Simulation summary

LaSc3Zn4 [P4/mmm]; r2SCAN meta-GGA; unit-cell parameter a 4.869 Å; lattice constant c 6.932 Å
ZrTiMoPd [F-43m]; EAM (force field); lowest q = 0 optical phonon frequency ν_opt (minus sign if imaginary) 157.5 cm-1
Ca2AgGaSe4 [I-42m]; DFT-LDA; CBM effective mass 0.19 mₑ
SnSSe [P2/m]; TASK; calculated E_gap 1.65 eV [lab value: SnSSe (alloy, P-3m1): band gap = 1.59 eV (nanostructure, diffuse reflectance)]
Y6BiP2Te3 [P-1], neutral H interstitial defect (H_{i}), 36-atom cell, from the pure elements; HSE06 hybrid DFT (remark: doubtful: it includes the strain energy of another functional's geometry); formation enthalpy 0.05 eV
CsAuSe2S [C2/c]; HSE06 hybrid DFT; formation energy -0.53 eV/atom
WCo (11-20) [R-3m], 4.0 Å film; r2SCAN meta-GGA; electronic DOS in a window of about ±0.2 eV centered on the Fermi energy 0.947 states/eV per atom; spin polarization around the Fermi energy -23.34 %; maximum local spin moment 1.776 μB
CaGe2 (calcium digermanide), (11-20) surface slab, about 10 Å thick, with Ba for the outermost Ca; DFT (PBEsol); calculated E_gap 0.00 eV
CoAuIn3 [P3m1]; PET-OMat-S (machine-learned potential); mean atomic volume 20.2 Å³/atom
Mg2Au3Bi (110) [P4/mmm], 9.4 Å film; DFT-LDA (remark: doubtful: it includes the strain energy of another functional's geometry); surface energy σ 0.83 J m⁻²
SnGa4O7 [Pmn2_1], Bi incorporated on the Sn sublattice (BiSn), 1 in 4; MS-PBEl; calculated largest eigenvalue gap in the neighborhood of the Fermi level 2.383 eV; calculated energy of the lowest unoccupied state relative to the highest occupied state 0.000 eV
V3WRu2 [Cmmm]; optPBE-vdW (remark: doubtful: it includes the strain energy of another functional's geometry); formation energy -0.23 eV/atom
Ta2Te3, I incorporated on the Te sublattice (ITe) (site 1 of 3) in a sheet, 1 in 18; r²SCAN+SOC (remark: doubtful); WF 4.38 eV
InAlAsSb [P3m1], neutral Al-on-As antisite defect (AlAs), 36-atom cell; r2SCAN meta-GGA; mean outward relaxation of the nearest neighbours around the defect 0.035 Å; maximum host-atom displacement 0.145 Å
VNi6Ge6 [P6/mmm], (10-11) surface, 7.5 Å film; PBEsol+DMFT (remark: doubtful: the result may owe much to the strain of another method's geometry); largest local d moment surviving at long times in the paramagnet 2.091 μB; instantaneous d-shell moment (maximum over sites) 2.691 μB
TiCu6GeSe8 [I-4m2], P incorporated on the Se sublattice (PSe) (next to 3 Cu and 1 Ti), 1 in 16; r2SCAN meta-GGA; unit-cell parameter a 7.821 Å; lattice constant c 11.03 Å; average of the 4 shortest interatomic distances from the doping site 2.263 Å; ΔV_atom/V_atom -0.857 %
LaPtNiAl [R3m], neutral Ni interstitial, 32-atom cell; r2SCAN meta-GGA; maximum host-atom displacement 0.331 Å
NbMo4SSe9 [Cm]; rVV10; formation energy -0.67 eV/atom
Ag3TeS3 [P2_1/m]; BEEF-vdW; electronic DOS in a window of about ±0.4 eV centered on the Fermi energy 0.245 states/eV per atom
beta-gallium(II) sulfide [P6_3/mmc], Ge incorporated on the Ga sublattice (GeGa), 1 in 16; PBEsol+D3(BJ) (remark: doubtful: it includes the strain energy of another functional's geometry); substitution energy E_sub 1.78 eV
Pb2O3 (lead sesquioxide) [Pnma], (001) slab, 5.9 Å film; WC; calculated E_gap 1.52 eV
Pt2Ga2Al [P-3m1], (10-10) surface, 11.0 Å film; PET-OMAD-S (machine-learned potential); surface energy σ 1.58 J m⁻²
SnPt2Se6 [P-31m]; r²SCAN+D3(BJ); calculated E_gap 0.76 eV
BaIrNiAs2 [I-4m2], neutral Ba vacancy, 25-atom cell; OFR2; electronic DOS in a window of about ±0.4 eV centered on the Fermi energy 0.773 states/eV per atom
ZrFeSb (10-10) [P6_3mc], 11.2 Å film; HSE06 hybrid DFT; calculated E_gap 0.00 eV
Mg5Sn2 (010) [Ibam], 14.1 Å film; BLYP; WF 3.33 eV
InAlP2 [Pmm2]; AM05; calculated largest eigenvalue gap in the neighborhood of the Fermi level 1.432 eV; calculated energy of the lowest unoccupied state relative to the highest occupied state 1.432 eV [lab value: In0.5Al0.5P (zincblende random alloy, F-43m): smallest direct gap = 2.6 eV (film, low-temperature optical absorption)]
ScIn2AlN4 [Amm2]; DFT (PBEsol); calculated largest eigenvalue gap in the neighborhood of the Fermi level 1.286 eV; calculated energy of the lowest unoccupied state relative to the highest occupied state 1.286 eV
CaNiSi3 [I4mm], neutral vacancy on the Ni sublattice (VNi), 25-atom cell; r2SCAN meta-GGA; mean outward relaxation of the nearest neighbours around the defect -0.013 Å; maximum host-atom displacement 0.203 Å
Mg3S2Se [Cc], neutral vacancy on the S sublattice (VS) (site 2 of 2), 48-atom cell, from the pure elements; MACE-MPA-0 (machine-learned potential); formation enthalpy 4.60 eV
ilmenite-type cadmium metastannate, Cr incorporated on the Sn sublattice (CrSn), 1 in 8; r2SCAN meta-GGA; unit-cell parameter a 5.437 Å; lattice constant c 15.01 Å; average of the 6 shortest interatomic distances from the doping site 1.949 Å; ΔV_atom/V_atom -1.544 %
Mg2CdZnTe4 (11-20) [R3m], 11.2 Å film; HSE06 hybrid DFT; calculated E_gap 2.70 eV